LDA gives θ-tantalum(III) nitride (-1.5% isotropic strain within the (0001) plane) a DOS near EF (about ±0.2 eV) of 0.036 states/eV per atom, a ΔE vs. the undeformed cell of 13.10 meV per atom and an average in-plane stress (σxx + σyy)/2 (tensile > 0) of -13.76 GPa. r²SCAN predicts that YLa (space group No. 156) has a DOS near EF (about ±0.2 eV) of 1.494 states/eV per atom. GGA-PBE predicts that In3O4Br (space group No. 123) (at a pressure of 8 GPa) (remark: doubtful) has a DOS near EF (about ±0.2 eV) of 0.207 states/eV per atom. WC predicts that LaTiO3 (space group P3m1) has a DOS near EF (about ±0.2 eV) of 0.500 states/eV per atom, a spin polarization near the Fermi level of 93.25 % and a maximum local spin moment of 0.767 Bohr magnetons. In experiments on LaTiO3 (orthorhombic perovskite, GdFeO3-type, Pnma), the ordered moment is 0.57 μB (for Ti, neutron powder diffraction). GGA-PBE predicts that Fe2Mn (space group No. 69) (-0.8% isotropic strain within the (010) plane) has a DOS near EF (about ±0.2 eV) of 1.135 states/eV per atom, a mean Fermi velocity ⟨vF⟩ of 3.080 10⁵ m/s, a spin polarization near the Fermi level of 47.22 %, a maximum local spin moment of 2.128 Bohr magnetons, a ΔE vs. the undeformed cell of 1.800 meV per atom and an average in-plane stress (σxx + σyy)/2 (tensile > 0) of -3.300 GPa. GGA-PBE predicts that Ag4Zr3Ge2 (space group No. 189) (-2% isotropic strain within the (0001) plane) has a DOS near EF (about ±0.2 eV) of 0.417 states/eV per atom, a ΔE vs. the undeformed cell of 3.141 meV per atom and an average in-plane stress (σxx + σyy)/2 (tensile > 0) of -1.670 GPa. LDA predicts that Al4CuCo (space group No. 123) (same cell size and shape as IrCuAl4) has a DOS near EF (about ±0.2 eV) of 0.530 states/eV per atom. GGA-PBE gives TiCuCd2 (space group No. 123) (at a pressure of 16 GPa) a DOS near EF (about ±0.2 eV) of 1.117 states/eV per atom and a mean Fermi velocity ⟨vF⟩ of 3.078 10⁵ m/s. revPBE gives WNbAsP3 (space group No. 8) ((001) plane strained biaxially by +2.4%, remaining dimensions unchanged) a DOS near EF (about ±0.2 eV) of 0.455 states/eV per atom. GGA-PBE gives AgCuN (space group P63/mmc) a DOS near EF (about ±0.2 eV) of 0.630 states/eV per atom. GFN1-xTB (tight binding) gives a 2D form of niobium(IV) selenide (in-plane strain: +1%, biaxial) a DOS near EF (about ±0.2 eV) of 1.595 states/eV per atom, a ΔE vs. the undeformed cell of 1.304 meV per atom and a mean in-plane stress (σxx + σyy)/2 (negative in compression) of 0.567 N/m. r2SCAN+rVV10 gives ReWSSe3 (space group No. 156) (at a pressure of 1 GPa) a DOS near EF (about ±0.2 eV) of 0.411 states/eV per atom, a spin polarization near the Fermi level of 54.76 % and a maximum local spin moment of 0.770 Bohr magnetons.